Cl substituting for Br in ordered InBr<sub>0.5</sub>I<sub>0.5</sub> [#38] (site fraction 1/6) was studied in HSE06@PBE, where its calculated largest energy gap near the Fermi level equals 1.704 eV and its calculated gap between the highest occupied and lowest unoccupied levels equals 1.704 eV.

Within DFT-PBE, the (100) surface of AgCu2Sn [Pmn21] (6.7 Å film) is found to have a near-Fermi-level density of states (DOS, window half-width ≈ 0.2 eV) of 0.381 states/eV per atom.

ordered BeBr<sub>0.5</sub>Cl<sub>1.5</sub> [#8] was studied in DFT (LDA), where its electron band mass equals 0.34 m_e.

Within PBE+D3, Pb substituting for Sb (site 2 of 2) in a sheet of ordered Sb<sub>2</sub>S<sub>1.5</sub>Te<sub>1.5</sub> (site fraction 1/8) (remark: doubtful: it includes the strain energy of another functional's geometry) is found to have a ΔE<sub>sub</sub> of -0.15 eV.

Within DFT-PBEsol, the (110) face of Ti-Co compound TiCo [#221] (6.2 Å slab) (remark: doubtful) is found to have a near-Fermi-level density of states (DOS, window half-width ≈ 0.2 eV) of 0.741 states/eV per atom and a maximum spin magnetic moment on a single atom of 0.144 μB.

Within DFT (LDA), the (100) face of Fe-Co-Ni compound FeCoNi [#107] (3.7 Å slab) is found to have a work function φ of 4.34 eV.

GeSi<sub>2</sub>N<sub>4</sub> [#9] was studied in DFT-PBE, where its calculated largest energy gap near the Fermi level equals 3.130 eV and its calculated gap between the highest occupied and lowest unoccupied levels equals 3.130 eV.

HfN (hafnium nitride) [#194] was studied in DFT-PBEsol, where its cell volume per atom equals 11.4 Å^3/atom. In experiments on HfN (Fm-3m), the volume is 11.53 Å³/atom (diffraction).

Sn substituting for P (next to 1 Ga and 3 In) in InGaPAs [R3m] (1 in 8) was studied in DFT-PBE, where its a-axis lattice constant equals 4.155 Å, its length of lattice vector c equals 41.26 Å, its ⟨d⟩ from the doped site to its 4 NNs equals 2.699 Å and its relative change in mean atomic volume equals 2.316 %.

ordered K0.5Rb1.5HgO2 [Amm2] was studied in SevenNet-l3i5 (machine-learned potential), where its G<sub>Hill</sub> equals 10.85 GPa, its Young's modulus (Voigt–Reuss–Hill average) equals 27.91 GPa and its ω<sub>max</sub>(Γ) of the simulation cell equals 604.4 cm-1.

MgCdTe2 [R3m] was studied in DFT-HSE06, where its calculated electronic band gap equals 2.19 eV.

The (010) face of hafnium cobalt nickel silicide Hf<sub>2</sub>CoNi<sub>3</sub>Si<sub>4</sub> [#8] (3.7 Å slab) was studied in DFT-PBEsol (remark: doubtful: the cells may differ in a second way, such as a distortion that only some of them made, so their differences needn't come from the stated change), where its specific surface energy equals 2.33 J/m2.